gamma-MoNi<sub>3</sub>
functional: AM05
ΔE<sub>f</sub>: -0.1 eV atom⁻¹

trigonal FeCoPd [P3m1]
functional: GGA-PBEsol
ΔE<sub>f</sub>: 0.1 eV atom⁻¹

Janus SnSSe [P3m1]
functional: PBE+D3(BJ)
calculated bandgap: 0.7 eV
expt.: SnSSe (alloy, P-3m1): band gap 1.59 eV (nanostructure, diffuse reflectance)

hexagonal NiFe<sub>2</sub>Co [P-6m2]
functional: GGA-PBE
mean density of states in a window of roughly ±0.4 eV centred on E<sub>F</sub>: 1.230 states/eV per atom
spin polarization P close to the Fermi level: -47.92 %
maximum atom-resolved spin moment: 2.466 μ_B

cubic Au [Fm-3m]
functional: GGA-PBE
V/N: 18 Å³/atom
expt.: volume 16.96 Å³/atom (diffraction)

orthorhombic AlInGaP<sub>2</sub>As [Pmm2], (1+1) SL
functional: GGA-PBE
effective mass of electrons: 0.09 m_0

BiSbSTe<sub>2</sub>, atomically thin sheet, bilayer, parallel stacking, Te over Sb
functional: PBE+D3(BJ)
remark: doubtful
CBM depth below vacuum: 4.3 eV

diamond cubic Si [Fd-3m]
functional: LDA
V/N: 20 Å³/atom
expt.: volume 20.02 Å³/atom (298 K, diffraction)